compound & space group & system & theory & remark & result & lab value \\
\hline
Li2NbO3 & C2/m & V substituting for Nb, 1 in 6 & DD-r2SCANH & doubtful & computed width of the largest electronic gap close to E$_{F}$ 2.361 eV & - \\
Sr2SbBr & R-3m & Se substituting for Sb, 1 in 7 & MS2 & - & computed width of the largest electronic gap close to E$_{F}$ 1.300 eV; computed highest occupied to lowest unoccupied eigenvalue gap 0.000 eV & - \\
Mo3Te4 & R-3 & - & BLYP & - & computed width of the largest electronic gap close to E$_{F}$ 0.749 eV & band gap = 0 eV (hR15, a metal, no gap) \\
ordered In$_{0.6}$Ga$_{0.4}$N & Imm2, orthorhombic & neutral Ga on the In site (site 1 of 2), 30-atom supercell & r2SCAN+D4 & - & computed width of the largest electronic gap close to E$_{F}$ 0.551 eV; computed highest occupied to lowest unoccupied eigenvalue gap 0.551 eV & - \\
Rb2NaCuF6 & Fm-3m & Cd substituting for Cu, 1 in 4 & HSE06 & - & computed width of the largest electronic gap close to E$_{F}$ 4.415 eV; computed highest occupied to lowest unoccupied eigenvalue gap 0.727 eV; net spin magnetic moment per cell 5 Bohr magnetons; largest local spin magnetic moment μ$_{spin}$ 1.209 Bohr magnetons & - \\
BaO$_{3}$Zr & I4/mcm, tetragonal & Si atom occupying an O lattice site (4-fold site), substitution level 1/24 & mTASK & doubtful & computed width of the largest electronic gap close to E$_{F}$ 1.630 eV & undoped BaO3Zr (Pm-3m): band gap = 4.97 eV (powder, 295 K, diffuse reflectance) \\
Hf$_{3}$S$_{4}$Se$_{4}$Sn & P3m1, trigonal & - & r²SCAN & - & computed width of the largest electronic gap close to E$_{F}$ 0.914 eV; computed highest occupied to lowest unoccupied eigenvalue gap 0.914 eV & - \\
Rb3KAg2Sb2 & Pm & Ge substituting for Sb (site 2 of 2), 1 in 8 & PBEsol & - & computed width of the largest electronic gap close to E$_{F}$ 0.593 eV; computed highest occupied to lowest unoccupied eigenvalue gap 0.186 eV & - \\
4H-S$_{2}$Sn & P6$_{3}$mc, hexagonal & - & Hartree-Fock & - & computed width of the largest electronic gap close to E$_{F}$ 8.053 eV; computed highest occupied to lowest unoccupied eigenvalue gap 8.053 eV & band gap = 2.22 eV (4-layer polytype, optical absorption) \\
S$_{8}$SnTi$_{2}$Zr & P2/m, monoclinic & neutral Sn on the Ti site (site 2 of 2), 24-atom supercell & HSE06+D3(BJ) & - & computed width of the largest electronic gap close to E$_{F}$ 0.489 eV; computed highest occupied to lowest unoccupied eigenvalue gap 0.489 eV & - \\
Cu2Ga2SeTe3 & C2 & - & HSE06 & - & computed width of the largest electronic gap close to E$_{F}$ 1.295 eV; computed highest occupied to lowest unoccupied eigenvalue gap 1.295 eV & - \\
delafossite AgInO$_{2}$ & - & Sb atom occupying an Ag lattice site, substitution level 1/7 & r2SCAN+D3(BJ)-ATM & - & computed width of the largest electronic gap close to E$_{F}$ 0.668 eV; computed highest occupied to lowest unoccupied eigenvalue gap 0.000 eV & undoped AgInO2 (α, delafossite, R-3m): band gap = 1.9 eV \\
CdIn2O4 & I41/amd & V substituting for Cd, 1 in 4 & DD-r2SCANH & doubtful: the moment doesn't fit the electron count, so bands are partly filled on this k-mesh & computed width of the largest electronic gap close to E$_{F}$ 1.134 eV; computed highest occupied to lowest unoccupied eigenvalue gap 0.000 eV; net spin magnetic moment per cell 2.5 Bohr magnetons; largest local spin magnetic moment μ$_{spin}$ 1.960 Bohr magnetons & - \\
Cu4In3GaO8 & P2/m & - & HSE06 & - & computed width of the largest electronic gap close to E$_{F}$ 1.786 eV; computed highest occupied to lowest unoccupied eigenvalue gap 1.786 eV & - \\
Hg$_{2}$STe$_{5}$Zn$_{4}$ & Cm, monoclinic & neutral vacant Hg site (next to 1 S and 3 Te), 36-atom supercell & r2SCAN+D3(BJ) & - & computed width of the largest electronic gap close to E$_{F}$ 0.779 eV; computed highest occupied to lowest unoccupied eigenvalue gap 0.000 eV & - \\
Al2NP & Pmc21 & - & HSE06 & - & computed width of the largest electronic gap close to E$_{F}$ 1.336 eV; computed highest occupied to lowest unoccupied eigenvalue gap 1.336 eV & - \\
ordered InP$_{0.25}$As$_{0.5}$Sb$_{0.25}$ & P1, triclinic & Si atom occupying a P lattice site, substitution level 1/4 & HSE06 & - & computed width of the largest electronic gap close to E$_{F}$ 0.226 eV; computed highest occupied to lowest unoccupied eigenvalue gap 0.000 eV & - \\
VCoGe & F-43m & - & evGW@r2SCAN & - & computed width of the largest electronic gap close to E$_{F}$ 0.776 eV; computed highest occupied to lowest unoccupied eigenvalue gap 0.776 eV & - \\
I$_{4}$Li$_{2}$Mg & Cmmm, orthorhombic & Se atom occupying an I lattice site (5-fold site), substitution level 1/16 & HISS & - & computed width of the largest electronic gap close to E$_{F}$ 2.740 eV; computed highest occupied to lowest unoccupied eigenvalue gap 1.872 eV; net spin magnetic moment per cell 1 Bohr magnetons; largest local spin magnetic moment μ$_{spin}$ 0.615 Bohr magnetons & - \\
AgIn$_{5}$S$_{4}$Se$_{4}$ & P$\bar{4}$2m, tetragonal & - & evGW0@r2SCAN & - & computed width of the largest electronic gap close to E$_{F}$ 1.180 eV; computed highest occupied to lowest unoccupied eigenvalue gap 1.180 eV & - \\
GeO$_{2}$ & Ama2, orthorhombic & P atom occupying an O lattice site (site 2 of 3), substitution level 1/24 & HISS & - & computed width of the largest electronic gap close to E$_{F}$ 3.556 eV; computed highest occupied to lowest unoccupied eigenvalue gap 3.556 eV; net spin magnetic moment per cell 1 Bohr magnetons; largest local spin magnetic moment μ$_{spin}$ 0.498 Bohr magnetons & undoped GeO2 (rutile, P42/mnm): band gap = 4.68 eV \\
AsS$_{2}$Sb$_{2}$ & C2/m, monoclinic & - & r2SCAN+rVV10+SOC & - & computed width of the largest electronic gap close to E$_{F}$ 0.323 eV; computed highest occupied to lowest unoccupied eigenvalue gap 0.323 eV & - \\
Br$_{2}$HgO$_{2}$Sr$_{2}$ & C2/m, monoclinic & In atom occupying a Hg lattice site, substitution level 1/4 & HISS & - & computed width of the largest electronic gap close to E$_{F}$ 3.029 eV; computed highest occupied to lowest unoccupied eigenvalue gap 1.292 eV; net spin magnetic moment per cell 1 Bohr magnetons; largest local spin magnetic moment μ$_{spin}$ 0.202 Bohr magnetons & - \\
ordered GaTe$_{0.125}$Se$_{0.875}$ & P1, triclinic & Cl atom occupying a Se lattice site (site 3 of 7), substitution level 1/14 & HSE06+D3(BJ) & - & computed width of the largest electronic gap close to E$_{F}$ 0.520 eV; computed highest occupied to lowest unoccupied eigenvalue gap 0.000 eV & - \\
IInTe & C2/m, monoclinic & Se atom occupying an I lattice site, substitution level 1/12 & rVV10 & - & computed width of the largest electronic gap close to E$_{F}$ 0.631 eV; computed highest occupied to lowest unoccupied eigenvalue gap 0.000 eV & - \\
MgTiF6 & Fm-3m & Au substituting for Mg, 1 in 8 & HSE06 & doubtful & computed width of the largest electronic gap close to E$_{F}$ 3.057 eV & - \\
Hf$_{2}$S$_{4}$Se$_{2}$Sn & Cm, monoclinic & neutral vacant Hf site (site 2 of 2), 27-atom supercell & r2SCAN+D3(BJ) & - & computed width of the largest electronic gap close to E$_{F}$ 0.724 eV; computed highest occupied to lowest unoccupied eigenvalue gap 0.724 eV & - \\
F$_{3}$Na & R$\bar{3}$m, rhombohedral & Cl atom occupying a F lattice site (4-fold site), substitution level 1/24 & DSH & - & computed width of the largest electronic gap close to E$_{F}$ 6.089 eV; computed highest occupied to lowest unoccupied eigenvalue gap 6.089 eV & - \\
BaCl$_{2}$H$_{2}$O$_{7}$ & C2/c, monoclinic & Br atom occupying a Cl lattice site, substitution level 1/4 & DD-PBE0 & - & computed width of the largest electronic gap close to E$_{F}$ 8.831 eV; computed highest occupied to lowest unoccupied eigenvalue gap 8.831 eV & - \\
Hf$_{2}$O$_{6}$Ti & P4$_{2}$/mnm, tetragonal & Sb atom occupying a Ti lattice site, substitution level 1/4 & HSE06 & - & computed width of the largest electronic gap close to E$_{F}$ 3.388 eV; computed highest occupied to lowest unoccupied eigenvalue gap 0.000 eV & - \\
ordered Hg$_{0.5}$Zn$_{0.5}$S & P$\bar{4}$m2, tetragonal & - & HSE06 & - & computed width of the largest electronic gap close to E$_{F}$ 1.542 eV; computed highest occupied to lowest unoccupied eigenvalue gap 1.542 eV & - \\
Fr$_{2}$H$_{4}$Mg & I4/mmm, tetragonal & neutral interstitial H, 35-atom supercell & r2SCANh & - & computed width of the largest electronic gap close to E$_{F}$ 2.389 eV; computed highest occupied to lowest unoccupied eigenvalue gap 1.478 eV; net spin magnetic moment per cell 1 Bohr magnetons & - \\